Computed values

DFT-PBEsol gives Ag2 Cd1 S1 Se3 Sn1 [Amm2, #38] a DOS near EF (about ±0.4 eV) of 0.307 states/eV per atom and a relative energy E_rel (reference: Cm ordering) of 51.65 meV atom⁻¹.
DFT-PBEsol gives Lu2 Mg1 S3 [P-3m1, #164] an incompressibility of 95 GPa.
DFT-r2SCAN gives Co1 Pb2 V5 [P-4m2, #115] a ρ of 9.963 g/cc, a mean nearest-neighbour (NN) spacing of 2.515 Å, a unit-cell edge length a of 4.927 Å, a lattice constant c of 4.998 Å and an average nearest-neighbor distance at the 12-coordinate Pb site of 2.773 Å.
HSE06@PBE gives Hf1 O2 Se2 Zr1 [Pmm2, #25] (at a pressure of 5 GPa) a calculated smallest valence-to-conduction band gap at the same k-point of 1.830 eV.
PET-OMAD-S+D3(BJ) (machine-learned potential) predicts that zircon scandium orthovanadate has a volume per atom of 11 Å^3/atom. Measurements on it find a volume of 11.79 Å³/atom (296 K, diffraction).
r²SCAN+SOC gives Fe1 In3 Ir4 [P4/mmm, #123] (fixed FeIr4Al3 cell) a net spin moment of 0.5 μ_B/atom.
MS-PBEl gives La4Bi3Te [Cmmm] (remark: doubtful: it includes the strain energy of another functional's geometry) a relative energy E_rel (reference: I4/mmm ordering) of 2.148 meV atom⁻¹.
B1WC gives Hg1 Mg5 S4 Se2 [P3m1, #156] an onset energy of strong light absorption (abs. coeff. 10/μm) of 4.092 eV, a reflectivity at 589 nm of 15.54 %, a refractive index n (λ = 589 nm) of 2.301, an extinction coefficient at 589 nm of 0.004, a refractive index n (λ = 193 nm) of 2.947 and an extinction coefficient at 193 nm of 0.901.